{"compound": "NaAg3Bi2O6", "space_group": "P6322", "method": "DD-r2SCANH with spin-orbit coupling", "offset of the lowest direct gap above the band gap computed with DD-r²SCANH [eV]": 0.05}
{"compound": "Ba2LuBeO3(BO3)", "space_group": "Cm", "method": "HSE06", "calculated band gap Eg [eV]": 5.76}
{"compound": "Eu2RhSi", "space_group": "Amm2", "method": "r2SCAN+U", "energy of the trivalent state relative to the divalent state [eV per ion]": 0.55, "(V_divalent − V_trivalent)/V_divalent [%]": 13.3}
{"compound": "NbI", "space_group": "P63/m", "method": "r2SCAN+rVV10", "volume [Å^3/atom]": 31.4}
{"compound": "Ac2NiMnO6", "space_group": "Fm-3m", "method": "r2SCAN+U fit to orders", "width of the magnon spectrum from mapping the energies of magnetic orders onto a spin model [meV]": 264, "paramagnetic Curie temperature θp by total-energy mapping of magnetic orders [K]": 461, "spin wave stiffness coefficient from exchange constants fitted to spin configurations [meV Å²]": 184}
{"compound": "LaI3", "space_group": "Cmcm", "method": "G0W0 with the Bethe-Salpeter equation (from r2SCAN)", "remark": "estimated for the indirect exciton, with the direct one at 3.57 eV", "calculated G0W0+BSE optical gap [eV]": 3.32, "experiment": "band gap = 3.3 eV"}
{"compound": "CsPaS3", "space_group": "Pnma", "method": "HSE06", "calculated smallest valence-to-conduction band separation at the same k-point [eV]": 2.82, "calculated band-gap energy (incl. SOC) [eV]": 2.61}
{"compound": "NaCl-type SnAs", "method": "r²SCAN", "volume [Å^3/atom]": 23.8}